Computed values

the polar Pca2₁ phase of Hf<sub>0.5</sub>Zr<sub>0.5</sub>O<sub>2</sub> with 12.5 cat.% Y and compensating vacancies on 3.12% of O sites (zero external stress, single Hf<sub>14</sub>Zr<sub>14</sub>Y<sub>4</sub>O<sub>62</sub> SQS cell, lowest-lying free (unconstrained) switching path found, 32-f.u. cell) was studied in HSE06 on r2SCAN+rVV10 geometries, where its calculated bandgap (at the transition state) equals 5.36 eV.
Within HSE06, wz-AlN:Zn,W with 12.5% Zn and 4.17% W as percentages of all cation sites (0 GPa, Al<sub>40</sub>Zn<sub>6</sub>W<sub>2</sub>N<sub>48</sub> quasirandom supercell, single configuration) (remark: this method missed its lab check) is found to have a calculated bandgap (counting any defect levels) of 2.17 eV.
Within HSE06 on r2SCAN+rVV10 geometries, tetragonal (P42/nmc) Hf<sub>0.5</sub>Zr<sub>0.5</sub>O<sub>2</sub> co-doped with Al on 6.25% and Ce on 3.12% of the cation sites, with compensating vacancies on 1.56% of the O sites (0 GPa, Zr<sub>15</sub>Hf<sub>14</sub>Al<sub>2</sub>CeO<sub>63</sub> quasirandom supercell, single configuration) (remark: not checked against measurements; the tetragonal cell is distorted, and is tetragonal only on average) is found to have a calculated bandgap (counting any defect levels) of 3.98 eV.
antipolar o-HfO<sub>2</sub> (Pbca) with 12.5% of cation sites occupied by La and 6.25% by Mo (0 GPa, Hf<sub>26</sub>La<sub>4</sub>Mo<sub>2</sub>O<sub>64</sub> quasirandom supercell, single configuration) was studied in HSE06 on r2SCAN+rVV10 geometries (remark: not checked against measurements), where its calculated bandgap (counting any defect levels) equals 2.96 eV.
Cd-doped tetragonal (P42/nmc) Hf<sub>0.5</sub>Zr<sub>0.5</sub>O<sub>2</sub> with Cd on 9.38% of cation sites and compensating vacancies on 4.69% of O sites (0 GPa, Zr<sub>15</sub>Hf<sub>14</sub>Cd<sub>3</sub>O<sub>61</sub> quasirandom supercell, single configuration) was studied in HSE06 (remark: not checked against measurements; the tetragonal cell is distorted, and is tetragonal only on average), where its calculated bandgap (counting any defect levels) equals 4.87 eV.
Fe-doped antipolar orthorhombic Pbca Hf<sub>0.5</sub>Zr<sub>0.5</sub>O<sub>2</sub> with 12.5% Fe on the cation sites and 3.12% charge-compensating O vacancies on the O sites (0 GPa, Hf<sub>14</sub>Zr<sub>14</sub>Fe<sub>4</sub>O<sub>62</sub> quasirandom supercell, single configuration) was studied in HSE06 on r2SCAN+rVV10 geometries (remark: not checked against measurements), where its calculated bandgap (counting any defect levels) equals 3.86 eV.
Within HSE06 on r2SCAN+rVV10 geometries, an SnS-type monolayer of SnTe (at -2% biaxial strain, relaxed from a polar start) (remark: not checked against measurements) is found to have a calculated bandgap of 0.74 eV.
Within HSE06 on r2SCAN+rVV10 geometries, the polar Pca2₁ phase of Hf<sub>0.5</sub>Zr<sub>0.5</sub>O<sub>2</sub> with 6.25 cat.% Dy and compensating vacancies on 1.56% of O sites (zero external stress, single Hf<sub>15</sub>Zr<sub>15</sub>Dy<sub>2</sub>O<sub>63</sub> SQS cell, lowest-lying free (unconstrained) switching path found, 32-f.u. cell) (remark: 4f levels left out) is found to have a calculated bandgap (at the transition state) of 5.31 eV.
P21/c Hf<sub>0.5</sub>Zr<sub>0.5</sub>O<sub>2</sub> with 6.25% of the cations replaced by Ga, charge-balanced by O vacancies at 1.56% site concentration (Hf<sub>15</sub>Zr<sub>15</sub>Ga<sub>2</sub>O<sub>63</sub> SQS supercell, one configuration, matched to the polar phase's (001) plane at -3% biaxial strain, own lowest-energy orientation) was studied in HSE06 on r2SCAN+rVV10 geometries (remark: not checked against measurements), where its calculated bandgap (counting any defect levels) equals 5.30 eV.
Within r²SCAN, layered hexagonal GaN, held flat, with Zr substituted on 12.5% of cation sites and 4.17% of cation sites left vacant for charge compensation (0 GPa, Ga<sub>40</sub>Zr<sub>6</sub>N<sub>48</sub> quasirandom supercell, single configuration) (remark: the same calculation in HSE06 missed its lab check) is found to have a calculated bandgap (counting any defect levels) of 1.92 eV.
As measured, Sr2TiO4 (I4/mmm) has a band gap of 3.25 eV (powder, photoelectrochemical photocurrent spectrum). Within HSE06 on r2SCAN+rVV10 geometries, Ruddlesden-Popper Sr2TiO4 (space group I4/mmm) is found to have a calculated bandgap of 3.55 eV.
Ca/Si co-doped zinc-blende AlN (8.33% Ca and 8.33% Si, as fractions of cation sites) (0 GPa, Al<sub>40</sub>Ca<sub>4</sub>Si<sub>4</sub>N<sub>48</sub> quasirandom supercell, single configuration) was studied in LDA (remark: the same calculation in HSE06 missed its lab check), where its calculated bandgap (counting any defect levels) equals 2.18 eV.
Within HSE06 on r2SCAN+rVV10 geometries, ZrO<sub>2</sub>:(Sc,Nb) in the polar Pca2₁ phase, on 12.5% and 12.5% of cation sites respectively (zero external stress, single Zr<sub>24</sub>Sc<sub>4</sub>Nb<sub>4</sub>O<sub>64</sub> SQS cell, concerted ferroelectric switching by O migration across the cation layers via Pbcm) is found to have a calculated bandgap (at the transition state) of 4.56 eV.
Within HSE06, tetragonal (P42/nmc) ZrO2 with C on 3.12% of the cation sites (stress-free, one quasi-random Zr31CO64 cell) (remark: not checked against measurements; the tetragonal cell is distorted, and is tetragonal only on average) is found to have a calculated bandgap (counting any defect levels) of 5.74 eV.
In the lab, CeBaO3 (Pnma) shows an optical gap of 4.1 eV (at an unstated temperature, by optical absorption spectroscopy). CeBaO<sub>3</sub> (space group Pnma) was studied in HSE06 on r2SCAN+rVV10 geometries, where its calculated bandgap equals 4.12 eV.
Within LDA, La-substituted wurtzite AlN (33.3% cation-site substitution) ((0001) film, +1% biaxial strain, one Al<sub>32</sub>La<sub>16</sub>N<sub>48</sub> SQS) (remark: the same calculation in HSE06 missed its lab check) is found to have a calculated bandgap (counting any defect levels) of 1.71 eV.